Calculated properties

Task: estimate the PBEsol result for RhNiZn2 (space group P4/mmm).
Answer: elastic stiffness coefficient c13 163.9 GPa, elastic stiffness coefficient c33 236.6 GPa, elastic stiffness coefficient c44 125.6 GPa, isotropically averaged Drude plasma energy 5.198 eV, Drude ħω_p (ab-plane component) 5.246 eV and c-axis Drude plasma frequency 5.100 eV

Task: estimate the HSEsol result for In2Ni2BiSb (space group P-4m2).
Answer: cell volume per atom 20.0 Å³ per atom

Task: estimate the MACE-MPA-0 (machine-learned potential) result for TiSiO4 (space group I-4).
Answer: cell volume per atom 19.3 Å³ per atom

Task: estimate the PET-MAD-S 1.6 (machine-learned potential) result for Cd4HgSSe4 (space group R3m) (+1.6% biaxial strain in the (0001) plane).
Answer: cell volume per atom 28.8 Å³ per atom

Experiment gives unstrained WS2 (3R, R3m) an optical gap of 2.07 eV.
Q: What does HSE06+D3(BJ) give for 3R-tungsten disulfide (space group R3m) (+4.5% biaxial strain in the (0001) plane, other dimensions held)?
A: The calculated band gap E_g is 0.74 eV.

Task: estimate the r2SCAN result for Hf3Ge3N8 (space group R-3m) (remark: without LO-TO splitting).
Answer: highest phonon wavenumber at q = 0 (without LO–TO splitting) 864 cm⁻¹

Experiment gives LiIr (P-6m2) a = 2.65, c = 4.399 Å (hexagonal, isostructural to LiRh (P-6m2), powder XRD).
Task: estimate the PBEsol result for LiIr (space group P-6m2).
Answer: a 2.637 Å, cell parameter along the c axis 4.364 Å, crystal density 12.58 g/cm³ and average distance from each atom to its closest neighbor 2.637 Å

Task: estimate the r2SCAN result for L12 TiNi3.
Answer: lowest q = 0 optical phonon frequency ν_opt (minus sign if imaginary) 204.4 cm⁻¹

Q: What does PET-MAD-S 1.6 (machine-learned potential) give for ordered In0.5Ga0.25Al0.25Sb (space group Pmm2) (remark: without LO-TO splitting)?
A: The highest phonon wavenumber at q = 0 (without LO–TO splitting) is 313 cm⁻¹.

Task: estimate the SOGGA result for SrAuGe3 (space group I4mm).
Answer: enthalpy of formation -0.48 eV/atom

Task: estimate the PET-MAD-S 1.6 (machine-learned potential) result for FrYO2 (space group P63/mmc).
Answer: elastic stiffness coefficient c44 10.16 GPa, polycrystalline Poisson's ratio ν (Hill average) 0.344, polycrystalline longitudinal sound velocity 4.303 km/s, v_t (polycrystal) 2.097 km/s and Θ_D (elastic) 260.0 K

Q: What does LDA give for LaZnSn2Si (space group I4mm) (remark: doubtful: it includes the strain energy of another functional's geometry)?
A: The enthalpy of formation is -0.29 eV/atom.

Q: What does HSE06 give for Nb4Mo (space group I4/m)?
A: The calculated band gap E_g is 0.00 eV.

Task: estimate the r2SCAN result for Ni4N (space group Pm-3m) (-2.4% biaxial strain in the (001) plane) (remark: doubtful).
Answer: lowest q = 0 optical phonon frequency ν_opt (minus sign if imaginary) 61.08 cm⁻¹

Q: What does r2SCAN-L give for Mg2CdZnO4 (space group Cm)?
A: The directional harmonic mean hole mass ⟨1/m_h*⟩⁻¹ is 0.943 m₀.

Q: What does PBEsol give for Hf5ZrO6 (space group P-6) (+1.5% shear strain between [1-100] and [0001])?
A: The density of states N(E) averaged over approximately E_F ± 0.4 eV is 0.064 states/eV per atom, the E(ε) − E(0) is 1.264 meV/atom and the shear stress is 2.193 GPa.